Calculated properties

Calculations on hexagonal perovskite Ba<sub>5</sub>Nb<sub>4</sub>O<sub>15</sub> with DFT (r2SCAN) yield a volume of 14 Å³ per atom. When Ba5Nb4O15 (P-3m1) is measured, the volume is 14.28 Å³/atom (298 K, diffraction). With r2SCAN with HSE06 band edges, we obtain for H vacancy in Ca2Mg(PO4)2·2H2O [P-1] (site 2i at 0.08 0.17 0.68) a zero phonon line (electron capture at charge 0) of 5.61 eV, a relaxation energy (electron capture at charge 0) of 1.54 eV, a mean phonon energy (electron capture at charge 0) of 107 meV, a lower bound on the Huang Rhys factor (electron capture at charge 0) of 14.5, a classical barrier to nonradiative capture (electron capture at charge 0) of 2.69 eV and an emission peak if radiative (electron capture at charge 0) of 4.07 eV. Calculations on magnesium-site boron in MgO [Fm-3m, no. 225] with DD-RSH-CAM yield a zero phonon line (hole capture at charge 0) of 7.20 eV, a relaxation energy (hole capture at charge 0) of 2.20 eV, an emission peak if radiative (hole capture at charge 0) of 5.00 eV and an emission width at 300 K (hole capture at charge 0) of 1.08 eV. With DFT (r2SCAN), we obtain for a (1 1 0)-oriented fluorite-type PtSn<sub>2</sub> surface [Fm-3m, no. 225] (top layer a half layer of PtSn<sub>2</sub>, then PtSn<sub>2</sub>) an outer atoms move out from slab middle (Pt) of -0.37 Å and an outer atoms move out from slab middle (Sn) of -0.12 Å. Calculations on Ca2CoReO6 [P21/c] with r2SCAN+U yield a net moment of 0.2 μB per atom. Calculations on a native selenium interstitial in CuSe<sub>3</sub>ThTl [Cmcm, no. 63] with hybrid DFT (HSE06) (remark: further charges may be stable) yield a transition level above valence band (0/-2) of 1.87 eV and a transition level below conduction band (0/-2) of 0.38 eV. With DFT (r2SCAN), we obtain for a (3 3 1)-oriented CMg<sub>2</sub> surface [Fm-3m, no. 225] (top layer Mg, then C) a surface energy of 1.3 J/m². Calculations on the complex formed by a native carbon interstitial and a silicon-on-carbon antisite defect in 4H-CSi with hybrid DFT (HSE06) yield a binding energy (positive if they attract) (Fermi level at the conduction band's bottom) of 0.35 eV and a binding energy (positive if they attract) (between neutral defects) of 1.31 eV. Calculations on a (0 0 1)-oriented Al<sub>2</sub>BiGaO<sub>6</sub> surface [C2/c, no. 15] (top layer O, then O and Al, from the bulk band edges) with hybrid DFT (HSE06) yield an ionization potential of 7.2 eV. With hybrid DFT (HSE06), we obtain for a (1 0 -1)-oriented S<sub>3</sub>Sn<sub>2</sub> surface [P2<sub>1</sub>/m, no. 11] (top layer SnS, then S, from the bulk band edges) an electron affinity of 4.7 eV. In experiments on S3Sn2 (Pnma), the electron affinity is 3.56 eV (single crystal, 300 K, XPS and IPES). Calculations on a (1 0 0)-oriented CIn<sub>2</sub>La<sub>6</sub>O surface [Fm-3m, no. 225] (top layer La<sub>2</sub>In<sub>2</sub>, then La<sub>4</sub>CO and, on the other side, top layer La<sub>4</sub>CO, then La<sub>2</sub>In<sub>2</sub>) with DFT (r2SCAN) yield a mean surface energy of 0.88 J/m² and a mean tensile surface stress averaged over directions of 1.1 N/m. Calculations on a (1 0 0)-oriented BaCuS<sub>3</sub>Y surface [Cmcm, no. 63] (top layer BaCuS3Y, then BaCuS3Y) with DFT (r2SCAN) yield a tensile surface stress averaged over directions of 0.7 N/m. Calculations on a random substitutional alloy of ZrSe<sub>2.667</sub>S<sub>0.333</sub> [P2<sub>1</sub>/m, no. 11] with r2SCAN+rVV10 yield a volume of 24 Å³ per atom. Calculations on a (0 0 1)-oriented MgMo<sub>2</sub>O<sub>7</sub> surface [P2<sub>1</sub>/c, no. 14] (top layer O, then a half layer of O and Mo) with DFT (r2SCAN) yield a surface energy of 0.3 J/m². With r2SCAN with HSE06 band edges, we obtain for a native lutetium interstitial in Lu<sub>3</sub>O<sub>6</sub>Sc [R-3, no. 148] (at the chemical potential limit most favorable to the defect) a formation energy with Fermi level in mid gap of 0.38 eV. With hybrid DFT (HSE06), we obtain for the complex formed by the hydrogen interstitial and gallium-site silicon in alpha-GaN a metastable transition level above valence band (+1/0) of 1.30 eV and a metastable transition level below conduction band (+1/0) of 1.90 eV.